{"formula": "Sc4AsSe3", "sg": "#139", "xc": "r2SCAN meta-GGA", "ρ_calc [g cm⁻³]": 5.00, "energy relative to competing phases [meV per atom]": 11, "atomization energy per atom [eV/atom]": 5.11, "D(EF) [per eV per atom]": 0.45}
{"formula": "CoSc2Ta3O6F12", "sg": "#147", "xc": "r2SCAN+rVV10", "remark": "the magnetic order is undecided", "total magnetic moment per atom [Bohr magnetons per atom]": 0.17}
{"formula": "Ca11Fe2N10", "sg": "#8", "case": "temperature: 300", "xc": "r2SCAN meta-GGA", "proportion of heat-carrying phonon scattering due to four-phonon interactions in an r2SCAN BTE calculation at 300 K [%]": 5.5, "mean free path above which phonons carry half of the heat at 300 K (Boltzmann transport, r²SCAN) [nm]": 21.6}
{"formula": "Pd3SnO8", "sg": "P21/c", "xc": "strained cells' stresses (r2SCAN)", "longitudinal (P-wave) modulus fed into AMSET [GPa]": 324}
{"formula": "rhodium vanadate (RhVO4)", "sg": "#63", "case": "temperature: 300, grain: 50, mass of: Rh, mass: 204.0", "xc": "Boltzmann equation in r2SCAN+U, with Rh's mass set to 204", "directionally averaged κL at 300 K from the r2SCAN+U phonon BTE with one element's mass altered [W m-1 K-1]": 35.32, "largest eigenvalue of the κl tensor at 300 K (Peierls–Boltzmann equation, r2SCAN+U, mass of one species rescaled) [W m-1 K-1]": 47.56, "lattice thermal conductivity along the least conductive direction at 300 K (BTE, r2SCAN+U, atomic mass of one element modified) [W m-1 K-1]": 28.86, "ratio of highest to lowest directional lattice thermal conductivity at 300 K from the Boltzmann transport equation with r2SCAN+U and a modified atomic mass for one element": 1.65, "mean lattice thermal conductivity κl at 300 K with all elements monoisotopic and one assigned a different mass (Boltzmann transport, r2SCAN with a Hubbard U) [W m-1 K-1]": 35.34, "mean fractional linewidth ⟨Γ/ω⟩ at T = 300 K from the phonon BTE (r2SCAN+U, one element assigned a different mass) [%]": 0.70}
{"formula": "ZrTeSe2", "sg": "#31", "xc": "r2SCAN+rVV10", "total magnetic moment per atom [Bohr magnetons per atom]": 0.00}
{"formula": "Cu5Pt4O9", "sg": "#121", "xc": "r2SCAN+U", "total magnetic moment per atom [Bohr magnetons per atom]": 0.00}
{"formula": "LiBeAlO3", "sg": "R3m", "xc": "r2SCAN meta-GGA", "ρ_calc [g cm⁻³]": 3.29, "energy relative to competing phases [meV per atom]": 27, "atomization energy per atom [eV/atom]": 5.86}
{"formula": "CoSnTa2O8", "sg": "#65", "xc": "r2SCAN+U, with HSE06's ε∞", "εs": 42.2}
{"formula": "Pb3Cu2O4", "sg": "Im-3m", "xc": "r2SCAN+U", "bulk elastic modulus [GPa]": 32}
{"formula": "Al3B", "sg": "#166", "case": "spin-orbit: if heavy", "xc": "isotropic Eliashberg theory in r2SCAN", "superconducting transition temperature from isotropic Eliashberg theory [K]": 0.5}
{"formula": "Mg2VO3", "sg": "#71", "xc": "r2SCAN+U", "total magnetic moment per atom [Bohr magnetons per atom]": 0.00}
{"formula": "zinc-blende BP", "sg": "F-43m", "xc": "HSE06 hybrid DFT", "highest Γ-point phonon frequency without LO–TO splitting (HSE06) [cm⁻¹]": 843, "absolute Raman efficiency of the dominant line above 50 cm⁻¹ at the HSE06 level [10⁻⁹ per cm and steradian]": 2261.8, "HSE06 differential Raman cross section per unit volume summed over all non-LO lines above 50 cm⁻¹ [10⁻⁹ per cm and steradian]": 2261.8, "HSE06 area fraction of the strongest peak in the Raman spectrum [%]": 100, "dominant Raman peak frequency from the HSE06 hybrid functional [cm⁻¹]": 843, "lab value": "highest zone-centre phonon = 794 cm⁻¹ (zinc blende, 300 K, Raman scattering)"}
{"formula": "Cu3ZnScTe4", "sg": "#215", "xc": "r2SCAN meta-GGA", "ρ_calc [g cm⁻³]": 5.88, "energy relative to competing phases [meV per atom]": 101, "atomization energy per atom [eV/atom]": 3.38}
{"formula": "MgSnVO3F3", "sg": "#4", "case": "temperature: 300", "xc": "HSE06 hybrid DFT", "four-phonon scattering rate normalized to the total rate for heat-carrying phonons at 300 K (BTE at the HSE06 level) [%]": 4.4, "phonon MFP at 50% of cumulative κL at 300 K from the HSE06 Boltzmann transport equation [nm]": 21.2}
{"formula": "NaLa2BiSeS", "sg": "#164", "case": "(01-14) face", "xc": "r2SCAN+rVV10", "surface formation energy [J/m²]": 0.55}
{"formula": "Co4Si7P", "sg": "P-43m", "xc": "r2SCAN meta-GGA", "total magnetic moment per atom [Bohr magnetons per atom]": 0.00}
{"formula": "AgRhO2", "sg": "P63/mmc", "xc": "r2SCAN meta-GGA", "ΔHf [eV/atom]": -0.73}
{"formula": "2H-SiC", "sg": "P63mc", "case": "wavelength: 193, thickness: 1000, diameter: 30, bias: 2, gap: HSE06, bands: semilocal", "xc": "a photodiode's simulation (drift-diffusion, with HSE06's gap and AMSET on r2SCAN's bands)", "photodiode 3 dB bandwidth [GHz]": 42.05, "QE at 193 nm [%]": 100, "bandwidth-efficiency product (BEP) [GHz]": 42.05, "photocurrent density at saturation [A/cm²]": 6404.8}
{"formula": "monoclinic Cu2SiS3", "sg": "#9", "xc": "r2SCAN meta-GGA", "ρ_calc [g cm⁻³]": 3.99, "energy relative to competing phases [meV per atom]": 6, "atomization energy per atom [eV/atom]": 4.10, "lab value": "density = 3.63 g/cm³ (low-temperature)"}
{"formula": "AgCuGa2Te2Se2", "sg": "#5", "xc": "r2SCAN+rVV10", "r2SCAN Boltzmann-transport lattice thermal conductivity κl along the best-conducting direction at 300 K [W m-1 K-1]": 2.51}
{"formula": "Al2B3", "sg": "#166", "xc": "anisotropic Eliashberg theory in r2SCAN", "Tc (anisotropic Eliashberg, r2SCAN, any SOC correction included) [K]": 3.0}
{"formula": "Be2Ge5N8", "sg": "Pnma", "case": "temperature: 300", "xc": "Boltzmann equation in PET-MAD, on a structure that the potential relaxed and DFT didn't", "average lattice thermal conductivity at 300 K from the Boltzmann transport equation with a machine-learned potential [W m-1 K-1]": 40.50, "MLIP-BTE lattice thermal conductivity κL in the best-conducting direction at 300 K [W m-1 K-1]": 48.96, "κL along the lowest-κ direction at 300 K (MLIP, BTE) [W m-1 K-1]": 30.28, "lattice thermal conductivity anisotropy ratio κ_max/κ_min at 300 K (BTE, machine-learned potential)": 1.62, "average lattice thermal conductivity without isotope scattering at 300 K from the Boltzmann transport equation with a machine-learned interatomic potential [W m-1 K-1]": 47.76, "average fractional linewidth Γ/ω at T = 300 K from the phonon BTE with an ML potential [%]": 0.33}
{"formula": "Pt6SbAsTe2", "sg": "#11", "xc": "r2SCAN+D4", "atomic volume [Å^3/atom]": 20.1}